{"formula": "NbCr4C3", "sg": "No. 166", "xc": "r²SCAN", "largest atomic moment [μB]": 2.13, "magnetisation [T]": 0.00, "size of the spin polarisation at Fermi level [%]": 0.00}
{"formula": "CaMn2Co5", "sg": "No. 129", "xc": "r²SCAN", "remark": "the magnetic order is undecided", "largest atomic moment [μB]": 3.24, "magnetisation [T]": 1.38, "size of the spin polarisation at Fermi level [%]": 25, "lead of parallel spins over the best other order [meV per magnetic atom]": 1}
{"formula": "Sc2Mn5", "sg": "No. 2", "xc": "r²SCAN", "remark": "the magnetic order is undecided", "largest atomic moment [μB]": 3.67, "magnetisation [T]": 0.14, "size of the spin polarisation at Fermi level [%]": 2}
{"formula": "CrAgAl2", "sg": "No. 129", "xc": "r²SCAN", "largest atomic moment [μB]": 2.26, "magnetisation [T]": 0.00, "size of the spin polarisation at Fermi level [%]": 0.00, "lead of parallel spins over the best other order [meV per magnetic atom]": -57}
{"formula": "Ti2Co3RhIn2", "sg": "No. 224", "xc": "GGA-PBEsol", "remark": "the magnetic order is undecided", "largest atomic moment [μB]": 0.76, "magnetisation [T]": 0.21, "size of the spin polarisation at Fermi level [%]": 80, "lead of parallel spins over the best other order [meV per magnetic atom]": 2}
{"formula": "SrFe2SiO5", "sg": "P-1", "xc": "r2SCAN+U", "largest atomic moment [μB]": 3.41, "magnetisation [T]": 0.00, "lead of parallel spins over the best other order [meV per magnetic atom]": -32}
{"formula": "CaNi4O6", "sg": "No. 63", "xc": "r2SCAN+U", "largest atomic moment [μB]": 1.46, "magnetisation [T]": 0.65, "size of the spin polarisation at Fermi level [%]": 100, "lead of parallel spins over the best other order [meV per magnetic atom]": 7}
{"formula": "Y2IrSe5", "sg": "No. 5", "xc": "r2SCAN+rVV10", "largest atomic moment [μB]": 0.13, "magnetisation [T]": 0.00, "size of the spin polarisation at Fermi level [%]": 0.00, "lead of parallel spins over the best other order [meV per magnetic atom]": -6}
{"formula": "Hg15Ni13O28", "sg": "No. 147", "xc": "r²SCAN", "largest atomic moment [μB]": 1.62, "magnetisation [T]": 0.00, "lead of parallel spins over the best other order [meV per magnetic atom]": -36}
{"formula": "MgVSiO4", "sg": "No. 63", "xc": "r²SCAN", "largest atomic moment [μB]": 2.23, "magnetisation [T]": 0.00, "lead of parallel spins over the best other order [meV per magnetic atom]": -105}
{"formula": "Cu2PO4", "sg": "No. 15", "xc": "r2SCAN+rVV10", "largest atomic moment [μB]": 0.42, "magnetisation [T]": 0.00, "lead of parallel spins over the best other order [meV per magnetic atom]": -7}
{"formula": "LaOsO4", "sg": "No. 36", "xc": "HSE", "largest atomic moment [μB]": 1.24, "magnetisation [T]": 0.00, "lead of parallel spins over the best other order [meV per magnetic atom]": -235}
{"formula": "Mn2Co4GeAs", "sg": "No. 123", "xc": "r²SCAN", "largest atomic moment [μB]": 3.32, "magnetisation [T]": 1.38, "size of the spin polarisation at Fermi level [%]": 100, "lead of parallel spins over the best other order [meV per magnetic atom]": 196}
{"formula": "YOsO4", "sg": "P21/c", "xc": "r²SCAN", "largest atomic moment [μB]": 1.14, "magnetisation [T]": 0.00, "lead of parallel spins over the best other order [meV per magnetic atom]": -267}
{"formula": "Nb3Mn2FeC", "sg": "No. 227", "xc": "r²SCAN", "largest atomic moment [μB]": 2.68, "magnetisation [T]": 0.71, "size of the spin polarisation at Fermi level [%]": 22, "lead of parallel spins over the best other order [meV per magnetic atom]": 17}
{"formula": "MnBi (manganese bismuthide)", "sg": "No. 129", "xc": "r2SCAN+rVV10", "largest atomic moment [μB]": 4.22, "magnetisation [T]": 0.82, "size of the spin polarisation at Fermi level [%]": 100, "lead of parallel spins over the best other order [meV per magnetic atom]": 10, "experiment": "MnBi (P63/mmc): ordered moment 3.5 μB (single crystal, for Mn, 300 K, single-crystal neutron diffraction), saturation magnetisation 0.78 T (298 K)"}
{"formula": "FeCrV2O8", "sg": "P1", "xc": "r2SCAN+U", "remark": "the magnetic order is undecided", "largest atomic moment [μB]": 3.77, "magnetisation [T]": 0.00}
{"formula": "AgCuSF6", "sg": "No. 1", "xc": "r2SCAN+rVV10", "largest atomic moment [μB]": 0.75, "lead of parallel spins over the best other order [meV per magnetic atom]": -29}
{"formula": "Ti3Mn3SnGe2", "sg": "P-62m", "xc": "r²SCAN", "largest atomic moment [μB]": 3.49, "magnetisation [T]": 0.62, "size of the spin polarisation at Fermi level [%]": 3, "lead of parallel spins over the best other order [meV per magnetic atom]": 145.1}
{"formula": "Y11Ta5O28", "sg": "No. 12", "xc": "r²SCAN", "largest atomic moment [μB]": 0.12}
{"formula": "Fe6ZnGa2", "sg": "No. 69", "xc": "r²SCAN", "largest atomic moment [μB]": 2.68, "magnetisation [T]": 1.57, "size of the spin polarisation at Fermi level [%]": 43, "lead of parallel spins over the best other order [meV per magnetic atom]": 71}
{"formula": "CuCoCr2Te6", "sg": "No. 156", "xc": "r2SCAN+rVV10", "remark": "the magnetic order is undecided", "largest atomic moment [μB]": 3.20, "magnetisation [T]": 0.26, "size of the spin polarisation at Fermi level [%]": 15, "lead of parallel spins over the best other order [meV per magnetic atom]": 0.0}
{"formula": "La2FeTiAsN3", "sg": "No. 129", "xc": "r²SCAN", "largest atomic moment [μB]": 2.87, "magnetisation [T]": 0.00, "lead of parallel spins over the best other order [meV per magnetic atom]": -300}
{"formula": "NbMoMn3P5", "sg": "No. 51", "xc": "r2SCAN+rVV10", "largest atomic moment [μB]": 2.31, "magnetisation [T]": 0.00, "size of the spin polarisation at Fermi level [%]": 0.00, "lead of parallel spins over the best other order [meV per magnetic atom]": -100}
{"formula": "ZnMn4O5", "sg": "No. 82", "xc": "r2SCAN+U", "largest atomic moment [μB]": 3.99, "magnetisation [T]": 0.00, "lead of parallel spins over the best other order [meV per magnetic atom]": -142}
{"formula": "Mn2NiGa", "sg": "No. 225", "xc": "r²SCAN", "largest atomic moment [μB]": 3.74, "magnetisation [T]": 1.80, "size of the spin polarisation at Fermi level [%]": 36, "lead of parallel spins over the best other order [meV per magnetic atom]": 44.6}
{"formula": "CaFeO2", "sg": "No. 166", "xc": "r2SCAN+U", "remark": "the magnetic order is undecided", "largest atomic moment [μB]": 3.54, "magnetisation [T]": 0.00, "lead of parallel spins over the best other order [meV per magnetic atom]": 0.0}
{"formula": "YZrIrO6", "sg": "No. 150", "xc": "r²SCAN", "largest atomic moment [μB]": 0.87, "magnetisation [T]": 0.00}
{"formula": "CoIn2Te4", "sg": "No. 156", "xc": "r2SCAN+rVV10", "remark": "the magnetic order is undecided", "largest atomic moment [μB]": 2.14, "magnetisation [T]": 0.00}
{"formula": "Mn3As4", "sg": "No. 12", "xc": "r²SCAN", "largest atomic moment [μB]": 3.34, "magnetisation [T]": 0.85, "size of the spin polarisation at Fermi level [%]": 55, "lead of parallel spins over the best other order [meV per magnetic atom]": 29}
{"formula": "Co2ZrSe3", "sg": "No. 11", "xc": "r2SCAN+rVV10", "largest atomic moment [μB]": 1.97, "magnetisation [T]": 0.00, "size of the spin polarisation at Fermi level [%]": 0.00, "lead of parallel spins over the best other order [meV per magnetic atom]": -55}
{"formula": "NiFe2O4", "sg": "Ima2", "xc": "HSE", "largest atomic moment [μB]": 4.01, "magnetisation [T]": 0.00, "lead of parallel spins over the best other order [meV per magnetic atom]": -180, "experiment": "NiFe2O4 (Fd-3m): ordered moment 4.73 μB (for Fe, octahedral site, neutron diffraction), saturation magnetisation 0.335 T"}